Crystal & Space group & System & Method & Result & lab value \\
\hline
beta-dimagnesium silicide & - & - & LDA & calculated minimum direct energy gap 1.963 eV & smallest direct gap = 2.17 eV (roughly, at 77 K, by reflectivity) \\
K2PbSnBr6 & P4/m & at 4 GPa & HSEsol & calculated band gap E$_g$ 0.8 eV & - \\
NiSb2O6 & P-31m & on the lattice of NiAs2O6 & PBEsol & elastic stiffness coefficient c$_{44}$ 110.0 GPa; largest on-site spin moment 1.558 μ_B; ν$_{VRH}$ 0.361; polycrystalline longitudinal sound velocity 7.603 km s⁻¹; aggregate shear-wave velocity V$_S$ 3.541 km s⁻¹; Debye temperature from elastic constants 556.1 K & unstrained NiSb2O6 (P42/mnm): ordered moment = 1.6 μB (for Ni, 1.5 K, neutron powder diffraction) \\
GdN (gadolinium(III) nitride) & Fm-3m & +1% (110) biaxial strain, out-of-plane dimension fixed & PET-OMat-S (machine-learned potential) & lowest zone-centre optic mode frequency (negative when imaginary) -58.46 cm-1 & - \\
ReB$_4$ (rhenium tetraboride) & Immm & (010) biaxial strain, ε = +1.5% & PBE & DOS near E$_F$ (about ±0.2 eV) 0.217 states/eV per atom; strain energy E$_s$ 7.821 meV atom⁻¹; mean in-plane stress (negative in compression) 10.23 GPa & - \\
Nb$_2$Si & P-3m1 & - & PBEsol & volume 17 Å^3/atom & - \\
SnO (tin(II) oxide) & Pmn2$_1$ & (010) biaxial strain, ε = +1% & MACE-MPA-0+D3(BJ) (machine-learned potential) & volume 19 Å^3/atom & unstrained SnO (P4/nmm): volume = 17.48 Å³/atom (diffraction) \\
H4NF & P63mc & +1% biaxial strain in the (0001) plane & r²SCAN & strain energy E$_s$ 0.196 meV atom⁻¹; mean in-plane stress (negative in compression) 0.321 GPa & - \\